Simulation summary

Zn$_{2}$SiS$_{4}$ (space group I$\bar{4}$2m) by HSE06 => HSE06 maximum zone-center phonon frequency without the non-analytical term correction 538 1/cm, Raman scattering efficiency of the strongest peak in the 150–450 cm⁻¹ range (HSE06) 332.4 10⁻⁹ per cm and steradian, HSE06 Raman efficiency summed over all non-longitudinal modes between 150 and 450 cm⁻¹ 485.0 10⁻⁹ per cm and steradian, Raman area ratio A$_{peak}$/A$_{total}$ (strongest peak within 150–450 cm⁻¹ over full spectrum, HSE06) 56 %, position of the strongest Raman peak between 150 and 450 cm⁻¹ (HSE06) 221 1/cm
ZnS (zinc sulfide) (space group P6$_{2}$22) by HSE06+D3 => HSE06 maximum zone-center phonon frequency without the non-analytical term correction 351 1/cm, absolute Raman efficiency of the dominant line above 50 cm⁻¹ at the HSE06 level 107.4 10⁻⁹ per cm and steradian, fraction of the total integrated Raman intensity in the strongest peak (HSE06) 49 %, HSE06 Raman efficiency summed over all non-longitudinal modes above 50 cm⁻¹ 217.8 10⁻⁹ per cm and steradian [measured: ZnS (F-43m): highest zone-centre phonon 277 cm⁻¹ (Raman scattering at room temperature)]
CoPt$_{3}$O$_{6}$ (cobalt platinum oxide) (space group Cmmm) by HSE06 => HSE06 maximum zone-center phonon frequency without the non-analytical term correction 775 1/cm, maximum IR mode intensity calculated with HSE06 1582 km/mol per formula unit, volume-normalised total infrared band strength at the HSE06 level 38.48 km/mol per Å³, HSE06-calculated ratio of the strongest infrared line's strength to the summed strength of all lines 37 %, position of the strongest IR peak (HSE06) 654 1/cm
Cu2MoO4 (space group I41/amd) by HSE06 (remark: relaxed again to a c axis 19% longer than its try's) => HSE06 maximum zone-center phonon frequency without the non-analytical term correction 979 1/cm, maximum IR mode intensity calculated with HSE06 2303 km/mol per formula unit, volume-normalised total infrared band strength at the HSE06 level 27.19 km/mol per Å³, HSE06-calculated ratio of the strongest infrared line's strength to the summed strength of all lines 70 %, position of the strongest IR peak (HSE06) 914 1/cm
Cd(OH)Br (space group P6$_{3}$mc) by HSE06+D3 => HSE06 maximum zone-center phonon frequency without the non-analytical term correction 3769 1/cm, HSE06-calculated ratio of the strongest infrared line's strength to the summed strength of all lines 37 %, maximum IR mode intensity calculated with HSE06 521 km/mol per formula unit, volume-normalised total infrared band strength at the HSE06 level 22.37 km/mol per Å³, position of the strongest IR peak (HSE06) 746 1/cm
CaCu3Sn4O12 (space group Im-3) by HSE06 => HSE06 maximum zone-center phonon frequency without the non-analytical term correction 707 1/cm, absolute Raman efficiency of the dominant line above 50 cm⁻¹ at the HSE06 level 24.6 10⁻⁹ per cm and steradian, HSE06 Raman efficiency summed over all non-longitudinal modes above 50 cm⁻¹ 93.5 10⁻⁹ per cm and steradian, fraction of the total integrated Raman intensity in the strongest peak (HSE06) 26 %